Calculated properties

PBEsol run on Cu7AgO4 (P2/m) finished: lattice parameter along the a axis = 4.297 Å, length of lattice vector b = 5.725 Å, lattice parameter c = 6.490 Å
LDA run on ThTe2I2 (C2/m), sheet, 2 layers finished: E_vac − E_VBM = 5.6 eV
PBE run on C15 Co2Hf (Fd-3m) finished: lattice parameter along the a axis = 6.867 Å [expt.: a = 6.896 Å (C15, 298 K)]
PET-OMAD-S (machine-learned potential) run on Mg2Pt (Fm-3m), Zn_Mg defect, 1/16 substitution finished: ΔE_sub = 0.4 eV
MACE-MPA-0 (machine-learned potential) run on ZnCd3Te4 (P-43m) finished: ω_max(Γ) of the simulation cell = 147.1 1/cm, mixing energy relative to ZnTe and CdTe in the F-43m structure = 7.043 meV atom⁻¹
LDA run on ordered AlTe0.5Se0.5 (R3m), two-dimensional (2D) nanosheet, 2L finished: EA = 4.0 eV
LDA run on ordered W0.5Mo0.5Se1.75Te0.25 (Pm), two-dimensional (2D) nanosheet, layer number N = 1 (remark: doubtful: it includes the strain energy of another functional's geometry) finished: E_form = -0.6 eV atom⁻¹
B3LYP run on rock-salt KCl (Fm-3m) finished: calculated widest DOS gap near the Fermi level EF = 6.965 eV, calculated occupied-unoccupied gap = 6.965 eV [expt.: band gap = 8.5 eV]
PBE run on InY2N3 (Immm), neutral Vac_Y defect, calculated in a cell of 30 atoms finished: largest atomic spin magnetic moment = 0.212 μ_B
PBEsol run on Co2SrAs2 (I4/mmm), neutral Vac_As defect, vs. pure elements, 25 atoms/cell finished: defect formation enthalpy ΔHf = 3.1 eV
PBE run on HfO2 (P42/nmc), (100) surface, 8.9 Å film finished: calculated minimum direct band gap = 3.354 eV [expt.: bulk HfO2 (monoclinic, P21/c): smallest direct gap = 5.61 eV (powder, 300 K, diffuse reflectance)]
PBE run on ordered Ga0.125Al0.875N (Pm), neutral Vac_N defect (site 3 of 8), calculated in a cell of 32 atoms (remark: doubtful) finished: cell spin magnetic moment = 0.500 μ_B, largest atomic spin magnetic moment = 0.029 μ_B
PET-OMAD-S (machine-learned potential) run on NbTaC (P3m1) (remark: without LO-TO splitting) finished: top zone-centre optical mode = 647 1/cm
PBEsol run on chalcopyrite magnesium silicon nitride, neutral Vac_Si defect, calculated in a cell of 32 atoms (remark: doubtful) finished: largest atomic spin magnetic moment = 0.279 μ_B
r2SCAN run on Zr3SiO8 (Cmmm) finished: lattice parameter along the a axis = 6.628 Å, length of lattice vector b = 6.644 Å, lattice parameter c = 6.262 Å
PET-OMat-S (machine-learned potential) run on CdPbSeTe (R3m) finished: C44 = 15.39 GPa, νH = 0.349, isotropic aggregate VP = 2.970 km/s, polycrystalline shear wave velocity = 1.432 km/s, ΘD (elastic) = 155.4 K